1. Ni3Sn-type ZrNi3, hafnium-on-zirconium substitution (HfZr), 16.7% Hf doping: AM05 average DOS within approximately ±0.4 eV of the Fermi level 0.353 states/eV per atom
2. bct Sn [I4/mmm]: PET-OMAD-S (machine-learned potential) volume per atom 26.1 Å³/atom; vs observed: volume = 29.51 Å³/atom (diffraction)
3. Pb2CGe [R3m], (11-20) slab, 4.9 Å thick film: PET-OMat-S (machine-learned potential) surface energy γ 0.51 J/m²
4. Zr2CO [P4/mmm], (110) surface, 4.6 Å film: DFT-PBEsol workfunction 2.60 eV
5. YScInN3 [P3m1], neutral scandium-on-indium antisite (ScIn), 24-site supercell, all Δμ = 0 relative to the elemental phases: DFT (LDA) energy of formation -4.26 eV
6. ordered In0.5Al0.5N [R3m], oxygen-on-nitrogen substitution (ON) (next to 1 Al and 3 In), 1 of 14 replaced: DFT-PBEsol lattice constant a 3.295 Å, lattice parameter c 16.52 Å, average distance from the dopant site to its 4 nearest neighbors 2.090 Å, volumetric strain based on volume per atom 0.383 %
7. ordered InSb0.25As0.75 [P-43m]: PBE+D3(BJ) volume per atom 30.4 Å³/atom
8. Hf2CN [P4/mmm], neutral N-on-C antisite, 32-atom cell: DFT-PBEsol average DOS within approximately ±0.4 eV of the Fermi level 0.231 states/eV per atom
9. CuO [P42/mmc], (101) surface, 5.1 Å film: PBE+D3 (remark: doubtful: it includes the strain energy of another functional's geometry) surface energy γ 0.81 J/m²
10. K2PtC2, thin (11-20)-oriented layer, approximately 10 Å thick, indexed in the ordered unit cell, with Rb on the outermost K sites: DFT-PBEsol theoretical band-gap energy 0.71 eV
11. Na4SnS4 [P-421c], (001) surface, 6.9 Å film: DFT-PBEsol surface energy γ 0.39 J/m²
12. Y4P3N [Pm-3m]: PET-OMat-S (machine-learned potential) (remark: doubtful: the cell and its end members may not have kept one structure) energy of mixing ΔE_mix (reference states: YN and YP, both in space group Fm-3m) 215.6 meV atom⁻¹